First-principles data

SevenNet-0 (machine-learned potential) gives BeZn$_3$O$_4$ (I-42m) (at 2.5 gigapascals) a lowest zone-center optical phonon frequency (negative if imaginary) of 138.6 cm^-1.
HSE06+D3(BJ) predicts that PTeS$_2$ (P1) (remark: doubtful) has an electron band mass of 0.30 mₑ.
DSH predicts that Mg$_2$ZnO$_3$ (Immm) has a calculated lowest direct band-gap energy E$_{dir}$ of 6.726 eV.
SOGGA predicts that CaMgH$_2$N$_2$ (Pnnm) has a directionally averaged hole effective mass (harmonic mean) of 0.523 mₑ, a Hill-averaged shear modulus G$_H$ of 60.53 GPa, a VRH Young's modulus of 150.2 GPa, a highest phonon frequency at q = 0 for the cell used in the calculation of 3117 cm^-1, a Hill-averaged Poisson ratio of 0.241 and a longitudinal acoustic velocity (polycrystalline average) of 7.921 km/s.
r²SCAN predicts that NiAg2Zn3 (P4/mmm) has a calculated electronic band gap of 0.00 eV.
PBEsol gives CaCu$_2$SiS$_2$Se$_2$ (Fmm2) (remark: doubtful: it relaxed to a cell whose proportions differ from the given one's by over 8%) an enthalpy of formation of -0.79 eV/atom.
rVV10 predicts that ClF (P21/c) (at 1.5 GPa) has a V/N of 16.7 Å³ per atom.
DD-RSH-CAM gives β-cristobalite SiO$_2$ (I-42d) (biaxial ε$_∥$ = +4.5%, (100) plane) a calculated electronic band gap of 10.69 eV. Experimentally, unstrained SiO2 (amorphous) has a band gap of 9.1 eV.
PET-OMat-S (machine-learned potential) predicts that ZrTiNi (P4/nmm) has a Hill-averaged shear modulus G$_H$ of 39.75 GPa, a VRH Young's modulus of 107.6 GPa, a single-crystal elastic constant C11 of 168.4 GPa, a single-crystal elastic constant C12 of 92.48 GPa, a single-crystal elastic constant C13 of 101.1 GPa and a single-crystal elastic constant C33 of 174.0 GPa.
PBEsol predicts that Ca$_2$SnSeS$_2$ (C2) has an ε(0) of 46.1.
PBEsol predicts that Cs$_2$CaO$_2$ (P-3m1) has an enthalpy of formation of -1.76 eV/atom.
WC predicts that YLaSi2 (Pmc21) (on the lattice of CaLaSi2) has a mean density of states in a window of roughly ±0.2 eV centred on E$_F$ of 0.692 states/eV per atom.
r²SCAN gives La$_2$HfO$_5$ (C2/c) (remark: without LO-TO splitting) a highest optical phonon frequency at Γ of 728 cm^-1.
AM05 gives ZnNiSb$_2$ (P-3m1) (using the AuNiSb$_2$ cell parameters) a mean density of states in a window of roughly ±0.2 eV centred on E$_F$ of 0.407 states/eV per atom and an average Fermi velocity of 6.455 10⁵ m/s.
r²SCAN gives Na3Ag2AuC6 (C2/m) an ε(0) of 6.2.
r²SCAN gives PbRhF$_6$ (R-3) a net spin moment of 0.12 μB/atom.
r2SCAN+rVV10 predicts that Ti$_2$V$_2$CN$_3$ (Pm) (remark: doubtful: it includes the strain energy of another functional's geometry) has an enthalpy of formation of -1.47 eV/atom.
optB86b-vdW predicts that Sc$_2$Ge$_2$S$_7$ (C2/m) (remark: doubtful: it includes the strain energy of another functional's geometry) has an enthalpy of formation of -1.00 eV/atom.
PBEsol predicts that Ca$_2$MgSe$_3$ (Cc) has an enthalpy of formation of -1.54 eV/atom.
r²SCAN gives L21 ScPd$_2$In a crystal density of 8.885 g/cm3, a mean distance to the closest neighbouring atom of 2.828 Å, an a of 6.531 Å and an average Sc-site bond length (8 nearest neighbors) of 2.828 Å.
LAK gives Hf$_2$GeN (P6$_3$/mmc) (biaxial ε$_∥$ = +1.2%, (0001) plane) a mean density of states in a window of roughly ±0.2 eV centred on E$_F$ of 0.344 states/eV per atom and an average of the two in-plane principal stresses (tension taken as positive) of 2.448 GPa.
r²SCAN gives LaVO$_4$ (I4$_1$/a) (at 1.5 gigapascals) a V/N of 13.3 Å³ per atom. In the lab, LaVO4 (P21/c) at ambient pressure shows a volume of 13.90 Å³/atom (293 K, diffraction).
PBEsol+SOC predicts that Ni$_3$Co (Pm-3m) (using the Ni$_3$Sn cell parameters) has a mean density of states in a window of roughly ±0.2 eV centred on E$_F$ of 1.910 states/eV per atom, a largest atomic spin magnetic moment of 1.875 μ_B and a largest magnitude of the atomic orbital moment μ$_L$ of 0.140 μ_B. As measured, unstrained Ni3Co (Fm-3m) has an ordered moment of 1.9 μB (for Co, neutron diffraction).
rev-vdW-DF2 gives Mo$_2$PtS$_6$ (C2/m) (using the Sn$_2$PtS$_6$ cell parameters) a mean density of states in a window of roughly ±0.2 eV centred on E$_F$ of 0.491 states/eV per atom.
PBEsol predicts that Al$_2$GeSe (I-42d) (+3% biaxial (001) strain at constant perpendicular cell length) (remark: doubtful) has an ε(0) of 15.1.
PBEsol gives Al$_7$In (Fm-3m) a lowest zone-center optical phonon frequency (negative if imaginary) of 67.51 cm^-1.
r²SCAN predicts that GeSb$_2$Se$_2$Te$_2$ (R-3m) (biaxial ε$_∥$ = -2%, (10-10) plane) has an out-of-plane strain ε$_⊥$ for the (10-10) orientation of 2.014 %.
r²SCAN predicts that wurtzite-stannite Ag$_2$ZnSiS$_4$ (biaxial ε$_∥$ = -2%, (001) plane) has an a of 7.176 Å, a b-axis length of 6.903 Å, a length of lattice vector c of 6.548 Å, a crystal density of 4.479 g/cm3, a mean distance to the closest neighbouring atom of 2.240 Å and a min. S–1NN distance of 2.115 Å. As measured, unstrained Ag2ZnSiS4 (monoclinic, Pc) has a density of 4.366 g/cm³ (calculated from X-ray cell).
r2SCAN+D3(BJ) predicts that Rb$_2$CdF$_2$Cl$_2$ (I4/mmm) (remark: without LO-TO splitting) has a highest optical phonon frequency at Γ of 332 cm^-1.
HSE06 gives Ta$_3$Cr$_5$ (P4/mmm) a calculated electronic band gap of 0.00 eV.
DD-r2SCANH gives Al$_4$As$_3$Sb (Pmm2) (+1% biaxial (001) strain at constant perpendicular cell length) a calculated electronic band gap of 1.63 eV.
PBEsol gives GeSi$_5$ (I-4m2) (uniaxial strain ∥ [110]: -3%, transverse dimensions constant) a strain-induced change in total energy of 8.909 meV per atom and a σ$_{uniaxial}$ (tensile > 0) of -4.643 GPa.